Formula	Symmetry	System	Method	Remark	Result	experiment
molybdenum ditelluride	-	atomically thin sheet, biaxial strain ε∥ = +0.5%	r²SCAN	-	ionization energy 5.10 eV	-
Fe4CoPt3	I4/mmm, no. 139	biaxially strained by -1.2% in the (001) plane	LDA	-	magnetic moment 1.67 μB per atom	-
sodium thiophosphate	I-43m, no. 217	+4.5% [111] uniaxial strain	optB88-vdW	-	volume 21.3 Å³ per atom	unstrained Na3PS4 (P-421c): volume 21.44 Å³/atom (300 K, diffraction)
ordered AlP0.5As0.5	R3m, no. 160	-	GFN1-xTB (tight binding)	without LO-TO splitting	highest zone-center phonon 393 cm⁻¹	-
In2AlAs3	I-4m2, no. 119	-1% [110] uniaxial strain	MACE-MPA-0 (machine-learned potential)	-	volume 27.3 Å³ per atom	-
LaYAl2O6	R32, no. 155	uniaxial ε_[0001] = -2.4%, ε⊥ = 0	MACE-MPA-0+D3(BJ) (machine-learned potential)	-	energy relative to the unstrained cell 7.705 meV/atom; uniaxial stress, positive in tension -9.984 GPa	-
pyrite-type PtSb2	Pa-3	-	r²SCAN	-	lattice constant a 6.503 Å; density 10.59 g/cm³; mean distance to the nearest neighbour 2.697 Å	a = 6.43 Å (cubic), density 10.964 g/cm³ (300 K)
Cu3NbSe2S2	Cmm2, no. 35	biaxially strained by +1% in the (001) plane	r²SCAN	-	electron effective mass 1.09 electron masses	-
LiAgF2	C2/m, no. 12	-	PBEsol	-	density 5.413 g/cm³; mean distance to the nearest neighbour 2.017 Å; lattice constant a 5.114 Å; lattice constant b 2.951 Å; lattice constant c 6.428 Å; β of the conventional cell 104.9 °	-
MnCo3	Pm-3m	-	PBEsol	-	density of states within about 0.2 eV of the Fermi level 1.371 states/eV per atom; mean Fermi velocity 2.776 10⁵ m/s; spin polarisation near the Fermi level 34.40 %; shear modulus (Hill average) 167.9 GPa; Young's modulus (Hill average) 387.9 GPa; elastic constant C11 331.5 GPa	-
VCu2Ge	P4/mmm	-	SevenNet-l3i5 (machine-learned potential)	without LO-TO splitting	highest zone-center phonon 291 cm⁻¹	-
rutile GeO2	P42/mnm	+2.4% biaxial strain in the (001) plane	r²SCAN	-	computed band gap 2.31 eV	unstrained GeO2 (rutile, P42/mnm): band gap 4.68 eV (10 K, optical absorption)
LuRe6Sn6	P6/mmm, no. 191	biaxially strained by +2.4% in the (0001) plane	PBE	-	density of states within about 0.4 eV of the Fermi level 0.921 states/eV per atom	-
cubic perovskite cesium cadmium fluoride	-	-	PBEsol	-	volume 17.9 Å³ per atom	-
AgCuAl2	P2/m, no. 10	biaxially strained by +1.2% in the (001) plane	EAM (force field)	doubtful: it relaxed to a cell whose proportions differ from the given one's by over 8%; without LO-TO splitting	highest zone-center phonon 312 cm⁻¹	-
ordered SnS0.5Se0.5	-	atomically thin sheet	PBEsol	-	ionization energy 4.30 eV	-